Computed values

Calculations on spinel MnCr2S4 with r2SCAN meta-GGA yield an atomic volume of 18.4 Å3/atom. Experimentally, it has a volume of 18.45 Å³/atom (diffraction).